Compound	Symmetry	System	Theory	Remark	Result	expt.
LiBeBO3	P21/c	-	PBE0	-	static relative permittivity 8.2	-
ScAl2Ge	#139	-	DFT (r2SCAN)	-	compression modulus 93 GPa	-
TcIr3	#194	-	DFT (r2SCAN)	-	rms electron velocity at the Fermi level 5.37 10⁵ m/s; a-axis plasma energy ħω_p 6.57 eV; Drude plasma frequency for E ∥ b 6.57 eV; plasma frequency ωp along c 7.09 eV	-
Sc3RhO	#63	-	DFT (r2SCAN)	-	magnetization M 0.00 μB per atom	-
tetragonal AgInS2	-	-	r2SCAN+rVV10	-	volume per atom 24.2 Å³ per atom	volume = 24.16 Å³/atom (diffraction)
Th2PbC	R-3m	(10-11) surface	DFT (r2SCAN)	-	surface formation energy 1.15 J m⁻²	-
SnSb2Te3	#156	-	r2SCAN+rVV10	-	volume per atom 32.1 Å³ per atom	-
matlockite-type BaIF	-	-	DFT (r2SCAN)	-	lattice thermal conductivity along the a axis at 300 K from the Boltzmann transport equation with r2SCAN 1.93 W/(m K); lattice thermal conductivity along the b axis at 300 K (BTE, r2SCAN) 1.93 W/(m K); lattice thermal conductivity κL in the c direction at 300 K from the phonon BTE with the r2SCAN functional 1.03 W/(m K); thermal-conductivity-weighted median phonon mean free path at 300 K from r2SCAN BTE calculations 7.6 nm; isotopically pure average lattice thermal conductivity at 300 K (r2SCAN, BTE) 1.63 W/(m K); proportion of heat-carrying phonon scattering due to four-phonon interactions in an r2SCAN BTE calculation at 300 K 16.5 %	-
BaGa2SiSe6	#1	-	hybrid DFT (HSE06)	-	calculated smallest direct band-gap energy Eg,dir 3.21 eV	BaGa2SiSe6 (trigonal, R3): band gap = 2.88 eV
Ti3AlO	#63	-	DFT (r2SCAN)	the magnetic order is undecided	maximum atomic magnetic moment μ_max 0.27 μ_B; saturation magnetization 0.00 T; magnitude of the spin polarisation P at the Fermi energy 0.00 %; magnetic energy difference ΔE = E_other − EFM (lowest-energy other order) -2 meV per magnetic atom	-
CdCN2	R-3m	-	perturbation theory (r2SCAN)	-	ion-clamped dielectric constant passed to AMSET 4.1	-
YMn6Ge6	#191	-	DFT (r2SCAN)	-	maximum atomic magnetic moment μ_max 2.46 μ_B; saturation magnetization 0.00 T; magnitude of the spin polarisation P at the Fermi energy 0.00 %; magnetic energy difference ΔE = E_other − EFM (lowest-energy other order) -18 meV per magnetic atom	ordered moment = 1.98 μB (for Mn, 2 K, neutron diffraction)
geikielite (MgTiO3)	R-3	(10-14) surface	r2SCAN+rVV10	-	IP 7.22 eV	-
Y3Ge7 (151)	#65	-	DFT (r2SCAN)	-	vacuum work function 3.84 eV	-
CdBe4Te5	#82	temperature: 300	r2SCAN+rVV10	-	lattice thermal conductivity κL in the c direction at 300 K from the phonon BTE with the r2SCAN functional 11.46 W/(m K)	-
In2S3	R-3c	temperature: 300, bands: hse06, carriers: holes, doping: 19	r2SCAN's bands fitted to HSE06's (with spin-orbit coupling)	-	HSE06+SOC band gap of the bands used 1.47 eV	-
Cr3Rh7 (111)	#12	-	DFT (r2SCAN)	-	surface formation energy 2.52 J m⁻²	-
ordered Cd0.2Zn0.8Se	#119	-	an independent-particle absorption spectrum (r2SCAN, shifted to HSE06's gap)	-	calculated blueshift of the optical absorption onset from the electronic band gap 0.05 eV	-
Ca2Pd6P3	#189	-	DFT (r2SCAN)	-	volume per atom 17.2 Å³ per atom	-
RuZn5	#189	-	DFT (r2SCAN)	-	theoretical density 8.66 g/cm3; E_hull (compound itself excluded from the hull) 123 meV atom⁻¹; cohesion energy 2.32 eV per atom; N(EF) 0.39 per eV per atom	-
NiHfF6	#148	-	DFT (r2SCAN)	-	shear modulus 27 GPa; Young's modulus (Y) 51 GPa	-
Th2IrAu	#166	-	DFT (r2SCAN)	-	magnetization M 0.00 μB per atom	-
ZrCd	#129	-	DFT (r2SCAN)	-	E_form -0.14 eV per atom	-
ordered Mg0.5Cd0.5O	#166	-	DFT (r2SCAN)	-	m*e along the lightest axis 0.24 m_e; electron effective mass in the heaviest direction 0.27 m_e; interband spacing to the next-higher band at the electron band edge 4.78 eV; minimum interband spacing to the next-higher band over near-edge electron states 4.69 eV; energy separation between the CBM and the opposite-spin conduction band edge 0.00 eV; effective hole mass mh* along the direction of smallest mass 0.78 m_e	-